Calculated properties

Task: estimate the PET-OMat-S (machine-learned potential) result for MgGa2 (P6/mmm).
Answer: volume 19.0 Å³ per atom
Measurements on MgGa2 (P63/mmc) find a volume of 19.01 Å³/atom (diffraction).

Task: estimate the vdW-DF2 result for Ar (Pm-3n).
Answer: calculated smallest direct gap 7.937 eV
As measured, Ar (fcc, Fm-3m) has a band gap of 14.2 eV.

Task: estimate the r²SCAN result for La5YAu4Zn2 (No. 107).
Answer: density of states within about 0.4 eV of the Fermi level 0.805 states/eV per atom, highest zone-centre vibration of the computed cell 144.3 cm⁻¹ and energy of mixing from Y3Au2Zn and La3Au2Zn in the P4/mmm structure 6.995 meV/atom

Task: estimate the r²SCAN result for LiAg2SbS4 (No. 82) (+1% uniaxial deformation along [110]).
Answer: volume 23.4 Å³ per atom

Task: estimate the r²SCAN result for PbO2 (No. 62).
Answer: lowest optical phonon at the zone centre (negative if imaginary) 52.37 cm⁻¹

Task: estimate the PBEsol result for YRuCu (No. 74).
Answer: density of states within about 0.2 eV of the Fermi level 0.625 states/eV per atom, shear modulus (Hill average) 51.46 GPa, Young's modulus (Hill average) 137.9 GPa, Poisson's ratio (Hill average) 0.340, longitudinal speed of sound in a polycrystal 4.999 km/s and transverse speed of sound in a polycrystal 2.463 km/s

Q: What does PBEsol give for cinnabar-type CdTe (P3121)?
A: The volume is 30.4 Å³ per atom.
In the lab, CdTe (F-43m) shows a volume of 34.01 Å³/atom (diffraction).

Q: What does N12 give for Mn3PdC (No. 221) (remark: not the ground state; without LO-TO splitting)?
A: The top optical phonon is 697 cm⁻¹.

Task: estimate the r²SCAN result for PtSe2 (No. 227).
Answer: density 8.180 g/cm³, mean distance to the nearest neighbour 2.514 Å, lattice constant a 10.47 Å and mean distance from the Se site to its 3 nearest neighbours 2.514 Å
In experiments on PtSe2 (P-3m1), the density is 9.53 g/cm³.

Task: estimate the rigid-ion Morse (force field) result for SrGe4O9 (C2).
Answer: shear modulus (Hill average) 51.70 GPa, Young's modulus (Hill average) 134.2 GPa, Poisson's ratio (Hill average) 0.297, longitudinal speed of sound in a polycrystal 6.192 km/s, transverse speed of sound in a polycrystal 3.324 km/s and elastic Debye temperature 467.2 K

Q: What does PET-OMAD-S (machine-learned potential) give for SrCa2Zn (No. 99) (remark: without LO-TO splitting)?
A: The top optical phonon is 155 cm⁻¹.

Q: What does LDA (VWN) give for ZrFeRhGa (F-43m) (+1.5% biaxial strain in the (001) plane)?
A: The density of states within about 0.2 eV of the Fermi level is 0.204 states/eV per atom and the mean Fermi velocity is 2.740 10⁵ m/s.

Task: estimate the r²SCAN result for ZrMoC (No. 157) (fixed TiMoC cell).
Answer: resistivity from phonons at 300 K (in the basal plane) 85.26 μΩ cm, resistivity from phonons at 300 K (along c) 64.61 μΩ cm, electron-phonon coupling constant λ 0.451 and electrons' mean free path at 300 K 4.162 nm

Q: What does PBEsol give for Ta3W2 (No. 139)?
A: The density of states within about 0.2 eV of the Fermi level is 0.853 states/eV per atom, the Drude plasma energy (mean over directions) is 7.357 eV, the Drude plasma energy (in the basal plane) is 7.779 eV, the Drude plasma energy (along c) is 6.431 eV, the resistivity times mean free path, ρλ (mean over directions) is 6.225 10⁻¹⁶ Ω m² and the resistivity times mean free path, ρλ (in the basal plane) is 5.497 10⁻¹⁶ Ω m².

Task: estimate the HISS result for Sc2HfO (No. 65).
Answer: calculated band gap 0.00 eV

Task: estimate the LDA result for Li2CaCl2Br2 (No. 65) (remark: doubtful: it includes the strain energy of another functional's geometry).
Answer: energy of formation -2.10 eV per atom

Q: What does AM05 give for 2H-YCuO2?
A: The volume is 15.2 Å³ per atom.

Q: What does PET-OMAD-S (machine-learned potential) give for AlTaW4 (Cmmm) (remark: without LO-TO splitting)?
A: The top optical phonon is 302 cm⁻¹.

Task: estimate the PBEsol result for La2W4Pb2SiGeC2 (No. 107).
Answer: density of states within about 0.4 eV of the Fermi level 0.502 states/eV per atom, shear modulus (Hill average) 81.98 GPa, Young's modulus (Hill average) 205.3 GPa, elastic constant C11 306.7 GPa, elastic constant C12 128.7 GPa and elastic constant C13 85.24 GPa

Q: What does PBEsol give for GeSi7C8 (F-43m)?
A: The hole mass (harmonic mean over directions) is 0.512 m_e, the shear modulus (Hill average) is 181.6 GPa, the Young's modulus (Hill average) is 425.9 GPa, the elastic constant C11 is 381.1 GPa and the elastic constant C12 is 134.7 GPa.

Q: What does rVV10 give for TaB2F8 (No. 12)?
A: The energy of formation is -2.37 eV per atom.

Task: estimate the r²SCAN result for TiWNi2Zn2 (No. 164).
Answer: energy of formation -0.14 eV per atom

Q: What does r2SCAN-L give for CoNi2Ag (No. 166) (remark: doubtful: it includes the strain energy of another functional's geometry)?
A: The energy of formation is 0.21 eV per atom.

Q: What does HSE06+D3(BJ) give for PtTiTe3S (No. 156) (fixed PtPdTe3S cell)?
A: The calculated band gap is 0.00 eV.

Task: estimate the HSE06 result for stannite Ag2CoSnS4 (biaxial ε∥ = +1.6%, (100) plane).
Answer: lattice constant c 12.35 Å, density 4.665 g/cm³, mean distance to the nearest neighbour 2.416 Å, shortest distance from S to its first shell of neighbours 2.352 Å, longest distance from S to its first shell of neighbours 2.579 Å and strain normal to the (100) plane -2.339 %

Task: estimate the r²SCAN result for YSi2 (P6/mmm).
Answer: volume 19.1 Å³ per atom
In experiments on it, the volume is 17.53 Å³/atom (diffraction).

Task: estimate the HSE06 result for Mo2CrMn3 (No. 166) (biaxial ε∥ = +0.5%, (0001) plane).
Answer: density of states within about 0.2 eV of the Fermi level 0.824 states/eV per atom, energy relative to the unstrained cell -3.146 meV/atom and mean in-plane stress, positive in tension -2.608 GPa

Task: estimate the r²SCAN result for Cd2HgBeS4 (No. 160).
Answer: volume 22.8 Å³ per atom

Q: What does r2SCAN+rVV10 give for InAl2NP2 (No. 44) (at 8 GPa)?
A: The calculated band gap is 1.55 eV.

Task: estimate the HSE06+BSE result for TiSnO4 (No. 141) (fixed HfSnO4 cell).
Answer: refractive index at 589 nm with excitons 2.239

Q: What does HSE06 give for LaCoNiP2 (No. 119) (biaxial ε∥ = +1%, (001) plane)?
A: The net moment is 0.44 μB per atom.

Task: estimate the MACE-MPA-0 (machine-learned potential) result for CdInAlSe3Te (No. 1).
Answer: volume 30.2 Å³ per atom